Ga2TeSe in P-3m1, trigonal by PBE0@PBE -> calculated smallest direct gap 1.698 eV; vs measured: GaTe0.5Se0.5 (alloy, monoclinic, C2/m): band gap = 1.8 eV (nanostructure, photoluminescence)
GeSiO4 in P21/c, (010) surface, 10.9 Å film by HSE06@PBE -> calculated smallest direct gap 4.578 eV
NaTaO3 (sodium tantalate) in R3c, rhombohedral, (11-20) surface plane, t_film = 11.0 Å by PBE0@PBE -> calculated smallest direct gap 5.528 eV; vs measured: bulk NaTaO3 (orthorhombic, Pnma): band gap = 4.1 eV (direct)
(11-20)-oriented wurtzite zinc telluride surface in P63mc, hexagonal, t_film = 6.4 Å by DFT (LDA) -> calculated smallest direct gap 2.220 eV; vs measured: ZnTe (P63mc): optical gap = 3.13 eV (nanostructure, 1.5 nm, (11-20) face, UV-Vis absorption)
Cs2SnI6 in Fm-3m, (111) surface, 13.9 Å film by PBE0@PBE -> calculated smallest direct gap 1.935 eV
BaPbS2 in R-3m, rhombohedral by DFT-PBE -> calculated smallest direct gap 1.810 eV
InGaS2 in P-3m1, trigonal by PBE+D3(BJ) -> calculated smallest direct gap 1.004 eV
Cs3OCl in Pnma, (010) surface, 9.0 Å film by DFT (LDA) -> calculated smallest direct gap 1.515 eV
(0001)-oriented alpha-quartz germanium dioxide surface in P3221, trigonal, t_film = 7.6 Å by DFT-PBE -> calculated smallest direct gap 2.906 eV; vs measured: bulk GeO2 (hexagonal, quartz type, P3121): band gap = 6.6 eV
Sr2Ca2Bi2O in Imm2 by DFT-HSE06 -> calculated smallest direct gap 1.578 eV
(11-20)-oriented BaHfN2 surface in R3m, rhombohedral, t_film = 7.3 Å by DFT-HSE06 -> calculated smallest direct gap 1.377 eV; vs measured: bulk BaHfN2 (P4/nmm): smallest direct gap = 2.18 eV (298 K, diffuse reflectance)
(110)-oriented Cs2SnBr2I4 surface in Imm2, orthorhombic, t_film = 13.7 Å by HSE06@PBE -> calculated smallest direct gap 1.487 eV; vs measured: Cs2SnBr2I4 (alloy, Fm-3m): optical gap = 1.4 eV (film, UV-vis-NIR absorption edge)
(100)-oriented Ga4AlAs5 surface in Imm2, orthorhombic, t_film = 8.1 Å by HSE06@PBE (remark: doubtful: the k-points may have missed a band edge, or a crossing of bands) -> calculated smallest direct gap 1.635 eV; vs measured: Al0.2Ga0.8As (alloy, F-43m): band gap = 1.7 eV (film, host layers of quantum well solar cell)
Sr2HfSnO6 in I4/m, tetragonal by DFT-HSE06 -> calculated smallest direct gap 5.581 eV
(11-20)-oriented Cd2HgSeTe2 surface in P3m1, trigonal, t_film = 4.5 Å by HSEsol -> calculated smallest direct gap 2.443 eV
(100)-oriented SnSiO4 surface in Pmn21, orthorhombic, t_film = 7.4 Å by HSE06@PBE -> calculated smallest direct gap 2.240 eV
GaS in P-6m2, sheet, 2 layers by HSE06@PBE -> calculated smallest direct gap 3.015 eV; vs measured: bulk GaS (P63/mmc): smallest direct gap = 2.79 eV (powder, diffuse reflectance)
Mo3S4Se2 in Cm, monoclinic by HSE06@PBE -> calculated smallest direct gap 1.665 eV
(11-20)-oriented KO3Cl phase II surface in R3m, rhombohedral, t_film = 8.6 Å by r²SCAN+D3(BJ) -> calculated smallest direct gap 5.832 eV; vs measured: bulk KO3Cl (P21/m): band gap = 8.0 eV (reflection and photoemission yield spectra)
MgZn3O4 in Cm by DFT-PBEsol -> calculated smallest direct gap 1.250 eV; vs measured: Mg0.25Zn0.75O (alloy, wurtzite, P63mc): band gap = 3.8 eV (film, 300 K, optical absorption)
(11-20)-oriented CdZnSe2 surface in R3m, rhombohedral, t_film = 8.4 Å by HSE06@PBE -> calculated smallest direct gap 2.349 eV; vs measured: bulk CdZnSe2 (alloy, F-43m): band gap = 2.1 eV (experimental value quoted from Adachi's 2009 compilation)
GaAlAsSb in R3m, rhombohedral by HSE06@PBE -> calculated smallest direct gap 0.822 eV
brookite (titanium dioxide) by DFT-HSE06 -> calculated smallest direct gap 3.807 eV; vs measured: band gap = 3.0 eV (brookite)
(11-20)-oriented In2Ga2P3As surface in R3m, rhombohedral, t_film = 8.2 Å by DFT-PBE -> calculated smallest direct gap 1.315 eV